Calculated properties

## WGe2 in I4/mmm, neutral W vacancy, 48-atom cell
r2SCAN results
density of states within about 0.4 eV of the Fermi energy: 0.179 states/eV per atom

## GaBNSb in R3m, #160, Si_B defect, 1 out of 7
rev-vdW-DF2 results
density of states within about 0.4 eV of the Fermi energy: 0.168 states/eV per atom

## Al4B4N7As in Pm, #6, C_N defect (site 2 of 7), x_C = 14.3%
r2SCAN results
density of states within about 0.4 eV of the Fermi energy: 0.029 states/eV per atom

## cubic PdSe2, Cl_Se defect, x_Cl = 12.5%
RPBE results
density of states within about 0.4 eV of the Fermi energy: 0.545 states/eV per atom

## SnGe in Pmma
PBEsol results
density of states within about 0.4 eV of the Fermi energy: 0.122 states/eV per atom

## MoTaC2 in P-6m2, #187, N_C defect, 1 out of 24
r2SCAN results
density of states within about 0.4 eV of the Fermi energy: 0.457 states/eV per atom

## NbV2Te6 in C2/m, #12
r2SCAN results
density of states within about 0.4 eV of the Fermi energy: 0.478 states/eV per atom

## WTaSe4, Vac_Ta⁰ defect in a sheet, 36-site supercell
PBE results
remark: doubtful
density of states within about 0.4 eV of the Fermi energy: 0.493 states/eV per atom

## AlCd2AgTe4 in Pmm2, #25
PBE+D4 results
density of states within about 0.4 eV of the Fermi energy: 0.050 states/eV per atom

## SnNbS4 in P3m1, #156, Sn_i⁰ defect, 24-site supercell
PBE+D3(BJ) results
density of states within about 0.4 eV of the Fermi energy: 0.337 states/eV per atom

## TaNbC2 in P-6m2, Hf substituting for Nb, 25% Hf
PBE results
density of states within about 0.4 eV of the Fermi energy: 0.722 states/eV per atom

## Hf5TaCN5 in P3m1, #156
PBE results
density of states within about 0.4 eV of the Fermi energy: 0.275 states/eV per atom

## TiWSe4 in P-6m2
LDA results
remark: doubtful: the average over energy may be far from the value at the Fermi level itself, and can even change the other way
density of states within about 0.4 eV of the Fermi energy: 0.296 states/eV per atom

## AlCrNbC in P63mc, #186, Ge_C defect, 1 out of 8
LDA results
density of states within about 0.4 eV of the Fermi energy: 0.621 states/eV per atom

## GaAl2TiO6 in R3, #146
PBEsol results
remark: doubtful
density of states within about 0.4 eV of the Fermi energy: 0.343 states/eV per atom
spin polarisation in the vicinity of the Fermi level: 97.27 %

## ordered Sn0.5Ge0.25Si0.25 in Pmm2, #25, in-plane biaxial strain of +0.5%, (001)-oriented, i.e. {001} in the tetragonal setting
LDA results
density of states within about 0.4 eV of the Fermi energy: 0.102 states/eV per atom

## delafossite NiAgO2 in R-3m, #166
PBE results
density of states within about 0.4 eV of the Fermi energy: 0.481 states/eV per atom
spin polarisation in the vicinity of the Fermi level: 71.13 %
maximum local spin moment: 0.736 μ_B
experimental value: NiAgO2 (2H delafossite, charge-ordered tripled cell, P6322): ordered moment 1.552 μB (for Ni, 4 K, neutron powder diffraction)

## Nb2CN in R-3m, #166, Vac_Nb⁰ defect, 28-site supercell
PBE results
density of states within about 0.4 eV of the Fermi energy: 0.338 states/eV per atom

## RuBiO3 in R3c, #161
LDA results
remark: doubtful
density of states within about 0.4 eV of the Fermi energy: 0.627 states/eV per atom

## NiPdGeSi in Pmn21, #31, As_Si defect, 1 out of 8
PBEsol results
density of states within about 0.4 eV of the Fermi energy: 0.338 states/eV per atom

## NbHf3O8 in I-42m, #121
r2SCAN results
remark: doubtful
density of states within about 0.4 eV of the Fermi energy: 0.330 states/eV per atom

## Si7C in P-4m2, neutral Si vacancy (site 3 of 4), 32-atom cell
PBEsol results
density of states within about 0.4 eV of the Fermi energy: 0.200 states/eV per atom

## Nb3CrS6 in P6322, #182
PBEsol results
density of states within about 0.4 eV of the Fermi energy: 0.265 states/eV per atom
spin polarisation in the vicinity of the Fermi level: 47.95 %
maximum local spin moment: 2.455 μ_B

## SnCoTh in P-62m, #189
LDA results
density of states within about 0.4 eV of the Fermi energy: 0.562 states/eV per atom

## HfOTe in P3m1, #156, N_O defect, x_N = 11.1%
r2SCAN results
density of states within about 0.4 eV of the Fermi energy: 0.113 states/eV per atom

## CrWP2 in P3m1, #156
r2SCAN results
density of states within about 0.4 eV of the Fermi energy: 0.509 states/eV per atom

## Co in Fm-3m, Zn substituting for Co, 1 in 27
r2SCAN results
density of states within about 0.4 eV of the Fermi energy: 0.736 states/eV per atom
spin polarisation in the vicinity of the Fermi level: -63.30 %
total spin magnetic moment of the cell: 46.76 μ_B
maximum local spin moment: 1.877 μ_B

## GaReBe4 in F-43m, #216
WC results
density of states within about 0.4 eV of the Fermi energy: 0.472 states/eV per atom

## RuCu3 in Pm-3m, #221
PBEsol results
density of states within about 0.4 eV of the Fermi energy: 1.000 states/eV per atom
Hill-averaged shear modulus GH: 54.45 GPa
E_Hill: 149.8 GPa
highest zone-center phonon frequency of the computed cell: 251.3 cm^-1
mixing energy relative to Cu and Ru in the Fm-3m structure: 275.0 meV atom⁻¹
νH: 0.376

## full-Heusler Pd2LiGe
PBEsol results
density of states within about 0.4 eV of the Fermi energy: 0.462 states/eV per atom

## ScBAs2 in Cm, #8, Cd_Sc defect (12-fold site), 1 out of 9
PBE results
density of states within about 0.4 eV of the Fermi energy: 0.285 states/eV per atom

## Al12WNbTa2 in Pmmm, #47, Cd_Al defect (site 1 of 6), 1 out of 24
r2SCAN+SOC results
density of states within about 0.4 eV of the Fermi energy: 0.162 states/eV per atom